24R-silicon carbide, +1.2% shear, axes [0001] and [1-100] | PBE+D3(BJ) | theoretical smallest direct gap: 2.787 eV; vs observed: unstrained SiC (3C, F-43m): smallest direct gap = 6.0 eV (298 K)
orthorhombic Cd4ZnTe5 (space group Imm2, orthorhombic) | vdW-DF-C09 | theoretical smallest direct gap: 0.739 eV; vs observed: Cd0.8Zn0.2Te (alloy, F-43m): optical gap = 1.57 eV (300 K, transmission cut-on energy, optical transmission)
rhombohedral Mg2InGa3O8 (space group R-3m, rhombohedral), ε_biax = +1.6% in the (0001) plane | r2SCAN | theoretical smallest direct gap: 3.211 eV
NaH (space group Fm-3m), +2% biaxial strain in the (001) plane | PBE+D3(BJ) | theoretical smallest direct gap: 4.763 eV
AlGaO3 (space group Pnma), on the lattice of ScGaO3 | HSE03 | theoretical smallest direct gap: 3.202 eV; vs observed: AlGaO3 (alloy, R-3c): band gap = 6.45 eV (film, XPS energy-loss onset)
tetragonal tungsten trioxide (space group P4/nmm, tetragonal), ε_biax = +1.6% in the (001) plane | HSE06@PBE | theoretical smallest direct gap: 2.184 eV; vs observed: unstrained WO3 (P21/c): smallest direct gap = 3.5 eV (direct optical gap, photoelectrochemical)
tetragonal K2PdCl4 (potassium tetrachloropalladate(II)) (space group P4/mmm, tetragonal), ε_biax = +1.2% in the (100) plane | r2SCAN | theoretical smallest direct gap: 1.797 eV; vs observed: unstrained K2PdCl4 (P4/mmm): optical gap = 1.83 eV (single crystal, 8 K, optical absorption)
orthorhombic TiO2 (titanium dioxide) (space group Pca2_1, orthorhombic), same cell size and shape as HfO2 | PBE | theoretical smallest direct gap: 1.990 eV; vs observed: unstrained TiO2 (anatase, I41/amd): smallest direct gap = 3.98 eV (experiment quoted from earlier work)
NaCl (sodium chloride), uniaxial [111] strain of +3%, laterally clamped | GW (G0W0 from PBE) | theoretical smallest direct gap: 7.953 eV; vs observed: unstrained NaCl (NaCl type, Fm-3m): band gap = 8.5 eV
sinoite (disilicon dinitride oxide), [010] axis strained uniaxially by +1.2% | PBE0@PBE | theoretical smallest direct gap: 7.123 eV
tetragonal HfTiZr2O8 (space group I-42m, tetragonal), biaxially strained by +2.25% in the (001) plane, cell otherwise fixed | PBEsol+U | theoretical smallest direct gap: 3.597 eV
monoclinic YTaO4 (yttrium tantalate) (space group P2_1, monoclinic), ε_biax = -2% in the (001) plane | r2SCAN | theoretical smallest direct gap: 3.953 eV; vs observed: unstrained YTaO4 (C2/c): optical gap = 5.0 eV (single crystal, absorption edge from Tauc plots of polarized transmittance)
rhombohedral ScInN2 (space group R-3m, rhombohedral), biaxially strained by +2% in the (0001) plane, cell otherwise fixed | PBEsol | theoretical smallest direct gap: 1.401 eV
orthorhombic BaSrZr2O6 (space group Pmm2, orthorhombic), uniaxial [010] strain of -1.5%, laterally clamped | r2SCAN | theoretical smallest direct gap: 4.165 eV
hexagonal TiSiC2 (space group P6_3mc, hexagonal), same cell size and shape as NbSiC2 | PBE | theoretical smallest direct gap: 0.686 eV
tetragonal YGaAl2N4 (space group P-42m, tetragonal), uniaxial [001] strain of +1%, laterally clamped | HSE06@PBE | theoretical smallest direct gap: 3.729 eV
orthorhombic Hf2ZrTiO8 (space group C222, orthorhombic), ε_biax = +2.4% in the (001) plane | PBEsol | theoretical smallest direct gap: 3.047 eV
Ta3SbO10 (space group Pm) | HSE06@PBE | theoretical smallest direct gap: 3.161 eV
BiSb3Te6, sheet, +0.5% biaxial strain in its plane | PBEsol+D3(BJ) | theoretical smallest direct gap: 0.913 eV
In3GaSe3S (space group P3m1) | r2SCAN+D4 | theoretical smallest direct gap: 0.892 eV
rhombohedral Pb2SnTiO6 (space group R3m, rhombohedral) | HSEsol | theoretical smallest direct gap: 4.287 eV
trigonal Sc2GaN3 (space group P-3m1, trigonal), same cell size and shape as Sc2AlN3 | HSEsol | theoretical smallest direct gap: 3.083 eV
trigonal MgCdZnO3 (space group P3m1, trigonal), [0001] axis strained uniaxially by +4.5% | HSE06@PBE | theoretical smallest direct gap: 1.794 eV
rhombohedral Li2TaNbS6 (space group R3, rhombohedral) | HSE06@PBE | theoretical smallest direct gap: 2.328 eV
Si2CO6 (space group C2) | LDA | theoretical smallest direct gap: 6.439 eV
soda niter (sodium nitrate), 3 GPa | HSE06@PBE | theoretical smallest direct gap: 5.479 eV
rhombohedral Pb2ZrSnO6 (space group R3m, rhombohedral) | PBEsol | theoretical smallest direct gap: 2.936 eV
calcite calcium carbonate | HSE06@PBE | theoretical smallest direct gap: 7.414 eV
tetragonal SrTiN2 (space group P4/nmm, tetragonal), 10 GPa | r2SCAN | theoretical smallest direct gap: 1.075 eV; vs observed: SrTiN2 (P4/nmm) at ambient pressure: band gap = 1.63 eV (polycrystal, optical absorption edge)
trigonal CdHgS2 (space group P3m1, trigonal), ε_biax = +0.75% in the (0001) plane | PBE0@PBE | theoretical smallest direct gap: 1.854 eV
cubic NaBaLaTeO6 (space group F-43m, cubic) | PBE+D3(BJ) | theoretical smallest direct gap: 2.894 eV
InGaMgO4 (space group R3m) | PBE | theoretical smallest direct gap: 1.911 eV